DFT results

In the lab, CaAl2 (Fd-3m) shows a volume of 21.49 Å³/atom (diffraction).
Q: What does PET-OMAD-S (machine-learned potential) give for CaAl2 [I4/mmm]?
A: The mean atomic volume is 21.8 Å³ per atom.

Q: What does DFT-PBEsol give for CdZn$_{2}$S$_{2}$Se [#156] (+1.2% biaxial strain in the (0001) plane)?
A: The mean atomic volume is 22.3 Å³ per atom.